trigonal Cd₂SeTe [P3m1] by PBE0 → calculated band gap 1.6 eV
GeTaCSn [P3m1], at 3 GPa by GGA-PBEsol → volume 18 Å³ per atom
B2 BrTl by r2SCAN meta-GGA → volume 32 Å³ per atom; vs observed: volume 31.52 Å³/atom (diffraction)
h-O₃W [P6/mmm], P = 5 GPa by SevenNet-0 (machine-learned potential) → volume 15 Å³ per atom; vs observed: O3W (P6/mmm) at ambient pressure: volume 14.99 Å³/atom (diffraction)
tetragonal magnesium zinc oxide (MgZnO₂) [P4/mmm], uniaxial [100] strain of +2% by HSE06 hybrid DFT → calculated band gap 3.5 eV; vs observed: Mg0.5Zn0.5O (alloy): band gap 4.5 eV (film, metastable solid solution)
hexagonal AsHf₂PRu₂ [P6̄] by GGA-PBEsol → volume 15 Å³ per atom
ZnSnN2 [R3m], on the lattice of ZnGeN2 by GGA-PBE → mean distance to the nearest neighbour 1.957 Å, mean distance from the Sn site to its 4 nearest neighbours 2.023 Å
B20 CoSi [P213] by GGA-PBE → density 6.651 g/cm³, mean distance to the nearest neighbour 2.316 Å, lattice constant a 4.429 Å, mean distance from the Co site to its 7 nearest neighbours 2.373 Å; vs observed: density 6.65 g/cm³ (cubic), a = 4.444 Å (B20)
TaW6 [C2/m] by r²SCAN+SOC (remark: doubtful: the k-mesh, or the interpolation on it, may be too coarse) → density of states within about 0.2 eV of the Fermi level 0.347 states/eV per atom
SiGe [Pmma], -0.8% uniaxial strain along [001] by Tersoff (force field) → volume 21 Å³ per atom
monoclinic magnesium tin oxide (Mg₅Sn₂O₇) [C2/m], cell parameters taken from Mg₅Zn₂O₇ by optB86b-vdW → calculated band gap 0.4 eV
triclinic strontium cobalt tin oxide (SrCo₂Sn₂O₈) [P1] by PBE+U → lattice constant a 5.600 Å, lattice constant b 5.664 Å, lattice constant c 8.102 Å
rhombohedral chromium aluminum oxide (CrAl₃O₆) [R3] by GGA-PBEsol → density 4.297 g/cm³, mean distance to the nearest neighbour 1.874 Å, lattice constant a 4.830 Å, lattice constant c 13.14 Å, mean distance from the Cr site to its 6 nearest neighbours 1.978 Å
monoclinic GeSi₃Ta₂Ti₂ [Pm] by GGA-PBE → volume 16 Å³ per atom
BiRuFe2O6 [R3] by GGA-PBEsol (remark: doubtful: it includes the strain energy of another functional's geometry) → formation energy -1.1 eV per atom
cubic ruthenium silicide (RuSi) [F4̄3m] by PET-OMat-S (machine-learned potential) → volume 19 Å³ per atom
rhombohedral magnesium zinc oxide (MgZn₄O₅) [R3m], biaxially strained by +3% in the (0001) plane by GGA-PBE → hole mass (harmonic mean over directions) 0.523 m_e, energy relative to the unstrained cell 15.71 meV/atom, mean in-plane stress, positive in tension 6.756 GPa
trigonal MoSeTe [P3m1], biaxially strained by +0.75% in the (0001) plane by rev-vdW-DF2 → lattice constant a 3.449 Å, lattice constant c 27.05 Å, density 7.213 g/cm³, mean distance to the nearest neighbour 2.632 Å, shortest distance from Te to its first shell of neighbours 2.721 Å, longest distance from Te to its first shell of neighbours 2.732 Å
rhombohedral strontium aluminum tin oxide (SrAl₂SnO₆) [R32] by DFT-LDA (remark: doubtful: it includes the strain energy of another functional's geometry) → formation energy -3.0 eV per atom
tetragonal Fe₂Pt₃Ni₃ intermetallic [P4̄m2] by GGA-PBE → magnetic moment 1.2 μB per atom
Th2Co17 [R-3m], +1.5% uniaxial strain along [11-20] by GGA-PBEsol → magnetic moment 1.2 μB per atom; vs observed: unstrained Th2Co17 (Th2Zn17 type, R-3m): saturation moment per atom 1.27 μB (0 K)
cubic Mg₂Sn, P = 1 GPa by MACE-MPA-0 (machine-learned potential) (remark: without LO-TO splitting) → highest zone-center phonon 206 cm⁻¹; vs observed: Mg2Sn (antifluorite, Fm-3m) at ambient pressure: highest zone-centre phonon 221 cm⁻¹ (ceramic, 300 K, Raman spectroscopy)
HfTiS6, sheet, +1% biaxial strain in its plane by GGA-PBEsol (remark: doubtful) → electron affinity 5.3 eV
monoclinic gallium aluminum arsenide (Ga₂AlAs₃) [Cm] by PET-OMAD-S (machine-learned potential) → bulk modulus 65 GPa